SnGe (Pm), +2.25% shear strain between [010] and [001] by vdW-DF-cx -> density of states N(E) averaged over approximately E_F ± 0.4 eV 0.088 states/eV per atom, strain-induced change in total energy 1.224 meV/atom, shearing stress 0.570 GPa
La3TiAl2O9 (Cmmm), +0.8% biaxial strain in the (001) plane by SevenNet-0 (machine-learned potential) -> strain-induced change in total energy 1.223 meV/atom, mean in-plane stress σ_∥ (positive = tensile) 2.108 GPa
hcp Mg (P63/mmc) by DFT (PBEsol) -> density of states N(E) averaged over approximately E_F ± 0.2 eV 0.375 states/eV per atom, Hill shear modulus 20.22 GPa, isotropic Young's modulus in the Voigt–Reuss–Hill (VRH) scheme 51.54 GPa, total energy with respect to the R-3m structure -3.59 meV/atom, Poisson's ratio (Voigt–Reuss–Hill average) 0.274, v_L (polycrystal) 6.018 km/s; vs experimental value: shear modulus 17 GPa (approximate engineering value), Young's modulus 44.1 GPa (293 K, 99+% purity), Poisson's ratio 0.29 (hcp, polycrystal), longitudinal speed of sound 5.8 km/s
ScBN2 (Cmm2) by rev-vdW-DF2 -> density 2.624 g cm⁻³, mean distance to the closest neighbouring atom 1.602 Å, cell length a 2.831 Å, lattice constant b 6.784 Å, unit cell dimension c 5.522 Å, mean distance d_avg of the 3 nearest atoms from the Sc site 1.980 Å
CsCl-type rubidium bromide by r2SCAN meta-GGA -> atomic volume 35.2 Å³ per atom; vs experimental value: RbBr (Fm-3m): volume 40.65 Å³/atom (diffraction)
Zn2GaAl3O8 (R-3m) by MACE-MPA-0 (machine-learned potential) (remark: without LO-TO splitting) -> top zone-centre optical mode 699 cm-1
Ag4CrF7 (F-43m) by PBE+U -> atomic volume 18.8 Å³ per atom
NiSi (Pmmn), +1% uniaxial strain along [010] by PET-OMat-S (machine-learned potential) -> strain-induced change in total energy 0.272 meV/atom, uniaxial normal stress (compression negative) 0.914 GPa
RuAl2 (I4/mmm) by r2SCAN+rVV10 -> atomic volume 13.7 Å³ per atom
NbSeS, sheet by DFT (PBE) -> density of states N(E) averaged over approximately E_F ± 0.2 eV 0.897 states/eV per atom
NiCuAl (F-43m), in the PtCuAl lattice by r2SCAN meta-GGA -> density of states N(E) averaged over approximately E_F ± 0.2 eV 0.520 states/eV per atom, average band velocity magnitude at E_F 6.746 10⁵ m/s, largest atomic spin magnetic moment 0.000 μ_B
YSi2NbO8 (I-4) by DFT (PBE) -> cell length a 4.770 Å, unit cell dimension c 10.77 Å, density 4.959 g cm⁻³, mean distance to the closest neighbouring atom 1.754 Å, shortest O–neighbor distance in the first coordination shell 1.670 Å, d_max from O to its first coordination shell 1.682 Å